Co2 La6 Rh1 in No. 162 by GGA-PBEsol => c<sub>33</sub> 34.40 GPa, c<sub>44</sub> 7.72 GPa, ν<sub>H</sub> 0.302, polycrystalline longitudinal sound velocity 2.452 km/s, transverse elastic wave velocity in the polycrystal 1.305 km/s, θ<sub>D</sub> from elastic constants 139.9 K
Pd1 Pt2 Te6 in No. 162 by GGA-PBEsol => c<sub>33</sub> 68.09 GPa, c<sub>44</sub> 35.67 GPa, ν<sub>H</sub> 0.266, polycrystalline longitudinal sound velocity 3.398 km/s, transverse elastic wave velocity in the polycrystal 1.919 km/s, θ<sub>D</sub> from elastic constants 219.7 K
BaAlP2O8 in P-3m1 by r2SCAN meta-GGA => c<sub>33</sub> 89.51 GPa, c<sub>44</sub> 40.80 GPa, ν<sub>H</sub> 0.259, polycrystalline longitudinal sound velocity 6.409 km/s, transverse elastic wave velocity in the polycrystal 3.653 km/s, θ<sub>D</sub> from elastic constants 507.5 K
Ag2 Al1 In1 Sc4 in No. 166 by GGA-PBEsol => c<sub>33</sub> 161.4 GPa, c<sub>44</sub> 30.56 GPa, ν<sub>H</sub> 0.320, polycrystalline longitudinal sound velocity 4.864 km/s, transverse elastic wave velocity in the polycrystal 2.505 km/s, θ<sub>D</sub> from elastic constants 307.4 K
Ga2 La1 Sc1 in No. 123 by HSE06 hybrid DFT => c<sub>33</sub> 118.7 GPa, c<sub>44</sub> 57.15 GPa, ν<sub>H</sub> 0.264
Sc2 Ti1 Zn3 in No. 123 by GGA-PBEsol => c<sub>33</sub> 128.0 GPa, c<sub>44</sub> 82.61 GPa, ν<sub>H</sub> 0.281, polycrystalline longitudinal sound velocity 5.418 km/s, transverse elastic wave velocity in the polycrystal 2.993 km/s, θ<sub>D</sub> from elastic constants 386.8 K
Ca1 Ir2 Zn4 in No. 139 by GGA-PBEsol => c<sub>33</sub> 263.8 GPa, c<sub>44</sub> 47.88 GPa, ν<sub>H</sub> 0.334, polycrystalline longitudinal sound velocity 4.525 km/s, transverse elastic wave velocity in the polycrystal 2.262 km/s, θ<sub>D</sub> from elastic constants 303.7 K
Ba2RhAgN in P4/mmm by optB88-vdW => c<sub>33</sub> 229.0 GPa, c<sub>44</sub> 18.38 GPa, ν<sub>H</sub> 0.289, polycrystalline longitudinal sound velocity 3.912 km/s, transverse elastic wave velocity in the polycrystal 2.130 km/s, θ<sub>D</sub> from elastic constants 238.3 K
I4 K2 Pt1 in No. 123 by GGA-PBEsol => c<sub>33</sub> 15.98 GPa, c<sub>44</sub> 4.39 GPa, Γ-point frequency of the computational cell's topmost phonon branch 190.4 cm^-1, ν<sub>H</sub> 0.273, polycrystalline longitudinal sound velocity 1.942 km/s, transverse elastic wave velocity in the polycrystal 1.085 km/s
As1 Ba2 Ge1 Pd6 in No. 166 by GGA-PBEsol => c<sub>33</sub> 129.7 GPa, c<sub>44</sub> 20.87 GPa, ν<sub>H</sub> 0.377, polycrystalline longitudinal sound velocity 3.987 km/s, transverse elastic wave velocity in the polycrystal 1.771 km/s, θ<sub>D</sub> from elastic constants 215.1 K
Hf2WAl3 in R-3m by GGA-PBEsol => c<sub>33</sub> 286.4 GPa, c<sub>44</sub> 110.3 GPa, ν<sub>H</sub> 0.233, polycrystalline longitudinal sound velocity 5.312 km/s, transverse elastic wave velocity in the polycrystal 3.135 km/s, θ<sub>D</sub> from elastic constants 400.6 K
Ti2W2AlC3 in P-6m2 by GGA-PBEsol => c<sub>33</sub> 377.2 GPa, c<sub>44</sub> 137.8 GPa, ν<sub>H</sub> 0.244
Ta2NbCo9 in R-3m by GGA-PBEsol => c<sub>33</sub> 510.5 GPa, c<sub>44</sub> 124.5 GPa, ν<sub>H</sub> 0.280, polycrystalline longitudinal sound velocity 6.233 km/s, transverse elastic wave velocity in the polycrystal 3.443 km/s, θ<sub>D</sub> from elastic constants 505.4 K
Cs4TeHI in I4mm by GGA-PBEsol => c<sub>33</sub> 20.23 GPa, c<sub>44</sub> 4.15 GPa, ν<sub>H</sub> 0.297, polycrystalline longitudinal sound velocity 2.073 km/s, transverse elastic wave velocity in the polycrystal 1.113 km/s, θ<sub>D</sub> from elastic constants 103.9 K
Al3 Pt1 Si2 Y3 in No. 189 by GGA-PBEsol => c<sub>33</sub> 206.1 GPa, c<sub>44</sub> 100.7 GPa, ν<sub>H</sub> 0.228, polycrystalline longitudinal sound velocity 5.875 km/s, transverse elastic wave velocity in the polycrystal 3.486 km/s, θ<sub>D</sub> from elastic constants 431.4 K
Cs4Cl3Br in I4/mmm by GGA-PBEsol => c<sub>33</sub> 34.11 GPa, c<sub>44</sub> 3.49 GPa, ν<sub>H</sub> 0.305, polycrystalline longitudinal sound velocity 2.559 km/s, transverse elastic wave velocity in the polycrystal 1.355 km/s, θ<sub>D</sub> from elastic constants 129.3 K
Ge2 In3 Mg3 Ni1 in No. 189 by GGA-PBEsol => c<sub>33</sub> 81.08 GPa, c<sub>44</sub> 26.52 GPa, ν<sub>H</sub> 0.361, polycrystalline longitudinal sound velocity 3.941 km/s, transverse elastic wave velocity in the polycrystal 1.837 km/s, θ<sub>D</sub> from elastic constants 228.6 K
C1 O2 Zr6 in No. 162 by GGA-PBEsol => c<sub>33</sub> 288.1 GPa, c<sub>44</sub> 59.76 GPa, ν<sub>H</sub> 0.319, polycrystalline longitudinal sound velocity 6.193 km/s, transverse elastic wave velocity in the polycrystal 3.193 km/s, θ<sub>D</sub> from elastic constants 424.2 K
BaRuP in P4/nmm by r2SCAN meta-GGA => c<sub>33</sub> 38.59 GPa, c<sub>44</sub> 3.74 GPa, ν<sub>H</sub> 0.279
Co1 Ru1 Ta1 in No. 194 by GGA-PBEsol => c<sub>33</sub> 497.1 GPa, c<sub>44</sub> 75.20 GPa, ν<sub>H</sub> 0.323, polycrystalline longitudinal sound velocity 5.565 km/s, transverse elastic wave velocity in the polycrystal 2.849 km/s, θ<sub>D</sub> from elastic constants 399.6 K
Al3 Au1 Sc2 in No. 194 by GGA-PBEsol => c<sub>33</sub> 212.2 GPa, c<sub>44</sub> 67.32 GPa, ν<sub>H</sub> 0.231, polycrystalline longitudinal sound velocity 5.870 km/s, transverse elastic wave velocity in the polycrystal 3.472 km/s, θ<sub>D</sub> from elastic constants 440.5 K
Nb4 Ta1 in No. 87 by GGA-PBEsol => c<sub>33</sub> 272.0 GPa, c<sub>44</sub> 28.86 GPa, ν<sub>H</sub> 0.400, polycrystalline longitudinal sound velocity 4.796 km/s, transverse elastic wave velocity in the polycrystal 1.958 km/s, θ<sub>D</sub> from elastic constants 254.0 K [experimental value: Nb0.8Ta0.2 (alloy, Im-3m): Debye temperature 257 K (calorimetric, low-temperature specific heat)]
LaPd4Sn2 in P42/mnm by GGA-PBEsol => c<sub>33</sub> 191.1 GPa, c<sub>44</sub> 53.12 GPa, ν<sub>H</sub> 0.363, polycrystalline longitudinal sound velocity 4.240 km/s, transverse elastic wave velocity in the polycrystal 1.964 km/s, θ<sub>D</sub> from elastic constants 245.4 K
LaPd4Al2 in I4/mmm by GGA-PBEsol => c<sub>33</sub> 225.3 GPa, c<sub>44</sub> 33.34 GPa, Γ-point frequency of the computational cell's topmost phonon branch 379.7 cm^-1, ν<sub>H</sub> 0.380, polycrystalline longitudinal sound velocity 4.615 km/s, transverse elastic wave velocity in the polycrystal 2.029 km/s
In2 Sc1 Y2 in No. 127 by GGA-PBEsol => c<sub>33</sub> 92.40 GPa, c<sub>44</sub> 53.90 GPa, ν<sub>H</sub> 0.230, polycrystalline longitudinal sound velocity 4.645 km/s, transverse elastic wave velocity in the polycrystal 2.749 km/s, θ<sub>D</sub> from elastic constants 304.4 K
Al2 As1 B2 P3 in No. 156 by GGA-PBEsol => c<sub>33</sub> 292.9 GPa, c<sub>44</sub> 39.05 GPa, ν<sub>H</sub> 0.275, empirically predicted hardness H<sub>V</sub> 8.133 GPa, polycrystalline longitudinal sound velocity 7.462 km/s, transverse elastic wave velocity in the polycrystal 4.157 km/s
Al1 Ga4 P1 Sb4 in No. 160 by GGA-PBEsol => c<sub>33</sub> 112.9 GPa, c<sub>44</sub> 28.90 GPa, ν<sub>H</sub> 0.263, empirically predicted hardness H<sub>V</sub> 4.756 GPa, polycrystalline longitudinal sound velocity 4.388 km/s, transverse elastic wave velocity in the polycrystal 2.490 km/s
Ba1 P1 Pd1 in No. 194 by GGA-PBEsol => c<sub>33</sub> 108.4 GPa, c<sub>44</sub> 29.17 GPa, ν<sub>H</sub> 0.325, polycrystalline longitudinal sound velocity 4.244 km/s, transverse elastic wave velocity in the polycrystal 2.162 km/s, θ<sub>D</sub> from elastic constants 251.8 K
P1 Pd1 Sr1 in No. 109 by GGA-PBEsol => c<sub>33</sub> 165.2 GPa, c<sub>44</sub> 39.31 GPa, ν<sub>H</sub> 0.309, polycrystalline longitudinal sound velocity 4.787 km/s, transverse elastic wave velocity in the polycrystal 2.515 km/s, θ<sub>D</sub> from elastic constants 303.4 K
Cu4 Ru1 Y5 in No. 123 by GGA-PBEsol => c<sub>33</sub> 136.1 GPa, c<sub>44</sub> 39.99 GPa, ν<sub>H</sub> 0.294, polycrystalline longitudinal sound velocity 4.560 km/s, transverse elastic wave velocity in the polycrystal 2.463 km/s, θ<sub>D</sub> from elastic constants 302.2 K
rubidium calcium trifluoride in No. 127 by DFT-LDA => c<sub>33</sub> 149.7 GPa, c<sub>44</sub> 23.50 GPa, ν<sub>H</sub> 0.295, polycrystalline longitudinal sound velocity 5.284 km/s, transverse elastic wave velocity in the polycrystal 2.851 km/s, θ<sub>D</sub> from elastic constants 374.0 K [experimental value: RbCaF3 (cubic perovskite, Pm-3m): transverse speed of sound 2.821 km/s (298 K, isotropic Hill average of measured single-crystal elastic constants, ultrasonic pulse); RbCaF3 (perovskite (cubic), Pm-3m): Debye temperature 358.7 K (298 K, from elastic constants, from room-temperature elastic constants, Hill average, ultrasonic pulse); RbCaF3 (perovskite, Pm-3m): Poisson's ratio 0.27 (298 K, Hill average of measured single-crystal constants, ultrasonic pulse), longitudinal speed of sound 5.028 km/s (298 K, Hill average of measured single-crystal constants, ultrasonic pulse)]
Ni6AuAg3InSn in P3m1 by r2SCAN meta-GGA => c<sub>33</sub> 206.9 GPa, c<sub>44</sub> 33.74 GPa, mixing energy relative to Ni<sub>6</sub>AuAg<sub>3</sub>In<sub>2</sub> and Ni<sub>6</sub>AuAg<sub>3</sub>Sn<sub>2</sub> in the P3m1 structure -4.156 meV/atom, ν<sub>H</sub> 0.343, polycrystalline longitudinal sound velocity 4.314 km/s, transverse elastic wave velocity in the polycrystal 2.108 km/s